Calculated properties

Calculations on B substituting for Sn (site 1 of 2) in SnS2 (space group R-3m) (1 in 12) with HSEsol yield a calculated largest E<sub>g</sub> near the Fermi energy of 1.236 eV, a calculated occupied-unoccupied gap of 1.236 eV, a cell spin magnetic moment of 1 μB and a maximum site-projected spin moment of 0.396 μB. Experiment gives undoped SnS2 (hexagonal, P-3m1) a band gap of 2.3 eV.
Calculations on a Zr atom occupying a Bi lattice site in BiGaO<sub>3</sub> (space group Pcca, no. 54) (substitution level 1/8) with r2SCAN+D3(BJ) yield a calculated largest E<sub>g</sub> near the Fermi energy of 1.434 eV and a calculated occupied-unoccupied gap of 0.527 eV.
With DD-r2SCANH, we obtain for a neutral vacancy on the Bi sublattice (site 3 of 3) in Bi<sub>2</sub>S<sub>3</sub> (space group P-1, no. 2) (30-atom supercell) a calculated largest E<sub>g</sub> near the Fermi energy of 1.455 eV and a calculated occupied-unoccupied gap of 0.000 eV. As measured, undoped Bi2S3 (Pnma) has a band gap of 1.3 eV (direct).
With hybrid DFT (HSE06), we obtain for an As atom occupying a Sb lattice site in RaCdSbF (space group P4/nmm, no. 129) (substitution level 1/8) a calculated largest E<sub>g</sub> near the Fermi energy of 0.834 eV and a calculated occupied-unoccupied gap of 0.834 eV.
With MGGAC, we obtain for a La atom occupying a Ca lattice site in CaPbHf<sub>2</sub>O<sub>6</sub> (space group Imm2, no. 44) (substitution level 1/4) a calculated largest E<sub>g</sub> near the Fermi energy of 3.803 eV and a calculated occupied-unoccupied gap of 0.000 eV.
With DFT (r2SCAN), we obtain for a neutral vacancy on the B sublattice in Ba<sub>2</sub>PbB<sub>6</sub>O<sub>12</sub> (space group R-3, no. 148) (42-atom supercell) (remark: doubtful) a calculated largest E<sub>g</sub> near the Fermi energy of 1.931 eV.
With HSEsol, we obtain for Mn substituting for Si in chalcopyrite MgSiAs2 (space group I-42d) (1 in 8) a calculated largest E<sub>g</sub> near the Fermi energy of 1.092 eV, a calculated occupied-unoccupied gap of 0.000 eV, a cell spin magnetic moment of 3 μB and a maximum site-projected spin moment of 3.929 μB. When undoped MgSiAs2 (I-42d) is measured, the band gap is 1.83 eV.
With mTASK, we obtain for I substituting for Te (next to 4 Cd) in MgCd3Te4 (space group Pmm2) (6.25% I) a calculated largest E<sub>g</sub> near the Fermi energy of 2.530 eV and a calculated occupied-unoccupied gap of 0.000 eV.